LDA gives Sc5Al3 (space group I4/mmm) (remark: doubtful: it includes the strain energy of another functional's geometry) a ΔHf of -0.37 eV per atom. r2SCAN gives a (10-10) slab of Sc3IrGa5 (space group #189) (22.8 Å thick layer) a vacuum work function of 3.70 eV. HSE06 predicts that a sheet of Te2SeO7 has a theoretical widest DOS gap near the Fermi level EF of 4.534 eV and a theoretical occupied-unoccupied gap of 4.534 eV. PBEsol predicts that a (010) slab of YbPtGe (space group #62) (6.5 Å thick layer) has a γ_surf of 1.44 J/m². r2SCAN gives a neutral Ga antisite on the As site (GaAs) (site 5 of 6) in Ga3Al2BAs6 (space group #156) (48-atom simulation cell) an average outward displacement of the defect's nearest neighbors of 0.004 Å and a max. displacement of host atoms of 0.082 Å. r2SCAN predicts that a neutral Ag antisite on the In site (AgIn) (site 3 of 5) in Ag3In5Sn (space group #8) (27-atom cell, chemical potentials of the pure elements) has an E_f of 0.05 eV. SOGGA gives BiSO (space group #139) (remark: doubtful: the gap is so narrow that the bands may be inverted) a directional harmonic mean hole mass ⟨1/mh*⟩⁻¹ of 0.260 m_e. vdW-DF-cx predicts that Sb at the S position (SbS) in 3R β-CuCNS (sublattice concentration 1/8) has a theoretical widest DOS gap near the Fermi level EF of 1.588 eV and a theoretical occupied-unoccupied gap of 0.000 eV. When undoped CuCNS (beta, hexagonal (rhombohedral), R3m) is measured, the band gap is 3.6 eV (powder, UV-visible absorption). PBEsol+D3(BJ) gives Mg2ZnO3 (space group #15) (remark: doubtful: it includes the strain energy of another functional's geometry) a ΔHf of -2.40 eV per atom. PBEsol+DMFT gives the (110) surface of Fe3Co2Pt4Ni (space group Pmm2) (4.3 Å film) a largest lasting magnetic moment of any d shell in the paramagnetic regime of 2.825 Bohr magnetons and a largest instantaneous d-electron local moment of 2.979 Bohr magnetons. r2SCAN predicts that a (10-10) slab of La3RuIn (space group #194) (19.5 Å thick layer) has a vacuum work function of 2.96 eV. PET-OMat-S (machine-learned potential) gives V2Mo2Si7Ge (space group Cm) a transverse wave speed cT in a polycrystalline solid of 4.879 km s⁻¹ and a θD from elastic constants of 673.8 K. r2SCAN predicts that a (010) slab of Mg2Y2Cu (space group #72) (13.5 Å thick layer) has a γ_surf of 1.03 J/m². LDA gives a neutral vacancy on the Ti sublattice (v_Ti) (site 2 of 2) in Ti2VMo5N4 (space group #25) (24-atom simulation cell) a DOS near EF (about ±0.4 eV) of 0.613 states/eV per atom. PBEsol gives a (010) slab of ScBiS2 (approximately 7 Å in thickness, {11-20}-oriented with respect to the parent hexagonal axes) (remark: doubtful) a vacuum work function of 4.06 eV. r2SCAN predicts that a neutral Lu vacancy in LuScZrO5 (space group Cmc21) (32-atom cell) has a cell spin magnetic moment of 3 Bohr magnetons and a max. atomic spin moment ms of 0.752 Bohr magnetons.